Calculated properties

La2ZrScGe2 (No. 71), P = 4 GPa by DFT-PBEsol -> lowest zone-center optical phonon frequency (negative if imaginary) 66.30 cm^-1
α-Ga2O3 (No. 167) by r²SCAN+D3(BJ)-ATM -> direction-averaged optical dielectric constant 4.005, orientationally averaged refractive index in the long-wavelength limit 2.001, optical anisotropy Δn (n_e − n_o) -0.030; vs expt.: electronic permittivity = 3.69 (α, corundum); Ga2O3 (R-3c): refractive index = 2.01 (film, 269 nm, at 633 nm, spectroscopic ellipsometry)
ZrZn5Ga (No. 123) by SevenNet-0 (machine-learned potential) (remark: doubtful: it relaxed to a cell whose proportions differ from the given one's by over 8%) -> elastic stiffness coefficient c44 17.93 GPa, Poisson's ratio (Voigt–Reuss–Hill average) 0.409
Li2TlAsO4 (I-42m) by r²SCAN+rVV10 -> electron effective mass 0.75 mₑ
KAlSnO4 (No. 82) by RPA@r²SCAN -> formation enthalpy -2.3 eV atom⁻¹
Pt6Zn2N (Fm-3m) by r²SCAN-L -> volume 15 Å^3/atom
Ag2CuSbSe4 (I-42m) by DFT-r2SCAN -> calculated density 5.774 g/cm^3, mean NN distance 2.493 angstrom, unit cell dimension a 5.750 angstrom, lattice constant c 12.47 angstrom, ⟨d_NN⟩ (Se site, 4-fold coordination) 2.565 angstrom
Pd2Pt3Ag4 (Fmm2) by EAM (force field) -> bulk modulus 167 GPa